{"formula": "MoP", "sg": "P-6m2, #187", "case": "biaxially strained by -2% in the (11-20) plane", "xc": "HISS", "DOS within ~0.2 eV of E_F [states/eV per atom]": 0.273, "average Fermi velocity [10⁵ m/s]": 8.208, "E_strain [meV/atom]": 20.48, "average in-plane stress (tensile positive) [GPa]": -11.95}
{"formula": "AlCuRh2", "sg": "Fm-3m, #225", "xc": "revTPSS", "DOS within ~0.2 eV of E_F [states/eV per atom]": 0.956, "average Fermi velocity [10⁵ m/s]": 3.590}
{"formula": "Ga2Cu2SrBa", "sg": "P-3m1, #164", "case": "keeping the BaSrPd2Ga2 lattice", "xc": "LDA", "remark": "doubtful: it relaxed to a cell whose proportions differ from the given one's by over 8%", "calculated electronic band gap [eV]": 0.00}
{"formula": "Au2CuAg", "sg": "Pmm2, #25", "xc": "r2SCAN", "DOS within ~0.2 eV of E_F [states/eV per atom]": 0.282, "average Fermi velocity [10⁵ m/s]": 10.94, "direction-averaged Drude plasma frequency [eV]": 7.899, "direction-averaged ρλ [10⁻¹⁶ Ω m²]": 9.880}
{"formula": "AuPdCa", "sg": "Imma, #74", "xc": "HSE06", "DOS within ~0.2 eV of E_F [states/eV per atom]": 0.262}
{"formula": "Sr4SbTe2Cl", "sg": "I4/mmm, #139", "xc": "HSE06", "calculated electronic band gap [eV]": 1.76}
{"formula": "Al2ZnSiO6", "sg": "R3, #146", "xc": "PBEsol", "calculated electronic band gap [eV]": 4.52}
{"formula": "RbNa2YCl6", "sg": "R3", "xc": "r2SCAN", "CBM effective mass [mₑ]": 5.38}
{"formula": "ZrLu3O", "sg": "Pm-3m, #221", "xc": "PBEsol", "remark": "without LO-TO splitting", "highest Γ-point phonon frequency [cm⁻¹]": 335}
{"formula": "3R-TaS2", "case": "biaxially strained by +1% in the (0001) plane", "xc": "HSE06+D3(BJ)", "calculated electronic band gap [eV]": 0.00}
{"formula": "Zr2PtNiGe2", "sg": "R3m", "xc": "r2SCAN", "remark": "without LO-TO splitting", "highest Γ-point phonon frequency [cm⁻¹]": 241}
{"formula": "ZnO", "case": "+2.25% shear, axes [0001] and [1-100]", "xc": "rSCAN", "E_strain [meV/atom]": 0.747, "tangential stress [GPa]": 0.877}
{"formula": "Nb2TiSnS8", "sg": "P-1", "xc": "r2SCAN+D3(BJ)", "mean separation ⟨d⟩ between titanium and its 6 closest neighbors [Å]": 2.454}
{"formula": "Pd2ScMg2", "sg": "C2/m, #12", "xc": "r2SCAN", "remark": "without LO-TO splitting", "highest Γ-point phonon frequency [cm⁻¹]": 280}
{"formula": "AlCdSbTe", "sg": "R3m, #160", "xc": "PET-OMAD-S (machine-learned potential)", "formation enthalpy [eV per atom]": -0.24}
{"formula": "ZnCdMg2Te4", "sg": "I-4, #82", "xc": "r2SCAN+D4", "CBM effective mass [mₑ]": 0.16}
{"formula": "Zn2Al2O5", "sg": "Ima2", "xc": "MS1", "volume per atom [Å^3/atom]": 9.9}
{"formula": "SrTiO3", "sg": "R-3c", "xc": "TPSS", "volume per atom [Å^3/atom]": 12.1, "lab value": "SrTiO3 (Pm-3m): volume 11.91 Å³/atom (diffraction)"}
{"formula": "CoIr2Ba", "sg": "R3m, #160", "xc": "PBEsol", "compression modulus [GPa]": 105}
{"formula": "CdLi2Br4", "sg": "P-42m, #111", "xc": "r2SCAN+D3(BJ)-ATM", "remark": "without LO-TO splitting", "highest Γ-point phonon frequency [cm⁻¹]": 343}
{"formula": "YZrNi4Al2", "sg": "P-6m2", "case": "on the lattice of ScZrNi4Al2", "xc": "HSE12s+SOC", "DOS within ~0.2 eV of E_F [states/eV per atom]": 0.560}
{"formula": "AlZnMgSr", "sg": "F-43m, #216", "case": "P = 1.5 GPa", "xc": "r2SCAN", "remark": "without LO-TO splitting", "highest Γ-point phonon frequency [cm⁻¹]": 230}
{"formula": "RuWV4", "sg": "P4/mmm, #123", "xc": "PBEsol", "lowest optical phonon frequency at Γ (imaginary shown as negative) [cm⁻¹]": 89.82, "phonon-limited basal-plane resistivity at 300 K [micro-ohm cm]": 6.170, "phonon-limited resistivity along the c axis at 300 K [micro-ohm cm]": 10.04, "e-ph coupling constant": 0.234, "electronic mean free path at T = 300 K [nm]": 13.61}
{"formula": "Al3InPAs3", "sg": "Pmm2, #25", "case": "P = 2 GPa", "xc": "PBEsol", "volume per atom [Å^3/atom]": 22.8}
{"formula": "InAuSTe", "sg": "Cc, #9", "xc": "PBEsol", "remark": "doubtful: two programs disagree under PBEsol", "volume per atom [Å^3/atom]": 27.5}
{"formula": "HZnOF", "sg": "Pnma, #62", "xc": "HSE06", "remark": "without LO-TO splitting", "highest Γ-point phonon frequency [cm⁻¹]": 3741}
{"formula": "Zn3BeSeTe3", "sg": "Pmm2, #25", "xc": "r2SCAN", "remark": "doubtful", "reciprocal of the direction-averaged inverse hole effective mass [mₑ]": 0.436}
{"formula": "chalcopyrite CuInSe2", "sg": "I-42d", "case": "+2.4% biaxial strain in the (110) plane", "xc": "r2SCAN", "ε_⊥ (normal to the (110) plane) [%]": -1.933}
{"formula": "Co2PtNiAlSi", "sg": "I212121", "case": "-1.5% biaxial strain in the (100) plane", "xc": "PET-OMAD-S (machine-learned potential)", "remark": "without LO-TO splitting", "highest Γ-point phonon frequency [cm⁻¹]": 448}
{"formula": "IrNb5", "sg": "Cmmm, #65", "case": "keeping the V5Ir lattice", "xc": "HSE06", "remark": "without LO-TO splitting", "highest Γ-point phonon frequency [cm⁻¹]": 367}
{"formula": "YCsSe2", "sg": "P-3m1, #164", "xc": "PET-OMAD-S+D3(BJ) (machine-learned potential)", "formation enthalpy [eV per atom]": -1.76}
{"formula": "NiCu2Li", "sg": "P4/mmm, #123", "xc": "RPA@PBEsol", "remark": "doubtful: it includes the strain energy of another functional's geometry", "enthalpy of mixing ΔH_mix from the Pm-3m end members LiCu3 and LiNi3 [meV/atom]": 12.23}